Within r²SCAN+SOC, the tetragonal IPdTe (0 0 1) surface in P42/mmc (11.2 Å film) is found to have an E_vac − E_CBM of 5.41 eV. Measurements on ZrSe2 (P-3m1) find an electron affinity of 5.02 eV ((001) face, photoemission threshold minus known band gap). An isolated sheet of hexagonal ZrSe2 (zirconium(IV) selenide) in P63mc (1 layer) was studied in rev-vdW-DF2, where its E_vac − E_CBM equals 5.32 eV.